We ran PBEsol on TaWMo2 in Cmm2, #35 (remark: doubtful: it includes the strain energy of another functional's geometry) and found that its ΔE_f is -0.07 eV atom⁻¹.
We ran PET-OMat-S (machine-learned potential) on FeCo2Pd in P4mm and found that its ΔE_f is 0.01 eV atom⁻¹.
When Hf2TiCN2 in P3m1, #156 is calculated with SevenNet-0 (machine-learned potential), the ΔE_f is -1.54 eV atom⁻¹.
Experiment gives ZrTiO4 (Pbcn) a formation enthalpy of -2024.1 kJ/mol, or -3.4964 eV/atom (298 K). When ZrTiO4 in P21/m is calculated with SevenNet-0 (machine-learned potential), the ΔE_f is -3.16 eV atom⁻¹.
When GaSb (zincblende, F-43m) is measured, the formation enthalpy is -44 kJ/mol (298 K). We ran WC on wurtzite GaSb in P63mc, #186 (remark: doubtful: it includes the strain energy of another functional's geometry) and found that its ΔE_f is -0.12 eV atom⁻¹.
In experiments on MgO (Fm-3m), the formation enthalpy is -601.7 kJ/mol (298 K, Kubaschewski thermochemical tables). We ran AM05 on MgO in P42/mnm, #136 (remark: doubtful: it includes the strain energy of another functional's geometry) and found that its ΔE_f is -2.56 eV atom⁻¹.
We ran PET-OMAD-S+D3(BJ) (machine-learned potential) on Y2Sc3InN6 in Cm, #8 and found that its ΔE_f is -1.73 eV atom⁻¹.
We ran LDA on WAl5 in P6322, #182 (remark: doubtful: it includes the strain energy of another functional's geometry) and found that its ΔE_f is -0.16 eV atom⁻¹.
When Ga6Te4SeS in Cm, #8 is calculated with PBE+D3(BJ), the ΔE_f is -0.40 eV atom⁻¹.
We ran PBE+D2 on bulk Janus 3R-MoSSe (remark: doubtful: it includes the strain energy of another functional's geometry) and found that its ΔE_f is -0.78 eV atom⁻¹.
When Sn2Ge2Se3Te in Pm, #6 is calculated with LDA, the ΔE_f is -0.26 eV atom⁻¹.
We ran PBEsol on an ultrathin sheet of CrCl3 and found that its ΔE_f is -1.16 eV atom⁻¹.